Li4In3RhO8 (R-3m); r2SCAN + SOC; VB spin splitting 0.00 meV; valence-band spin-splitting strength αv 0.00 eV Å; spin-splitting energy ΔE (CB) 0.00 meV; CB spin-splitting coefficient α 0.00 eV Å
Ca5Sb4 (Cmce, no. 64); hybrid DFT (HSE06); calculated smallest direct band-gap energy Eg,dir 0.77 eV; calculated Eg (with SOC) 0.28 eV; calculated min. direct gap (incl. SOC) 0.70 eV
BaGe2 (P4332); DFT (r2SCAN); Ba 5p electron count per atom (filled states) 6.0; occupied Ba 5p band center relative to the valence band maximum -14.12 eV; Ge 4s electron count per atom (filled states) 1.5; occupied Ge 4s band center relative to the valence band maximum -8.64 eV; Ge 4p electron count per atom (filled states) 3.2; occupied Ge 4p band center relative to the valence band maximum -2.99 eV
cubic perovskite barium ruthenate (Pm-3m, no. 221); DFT (r2SCAN); net magnetization 0.44 μ_B/atom [experimental value: saturation moment per atom = 0.16 μB (3C cubic perovskite)]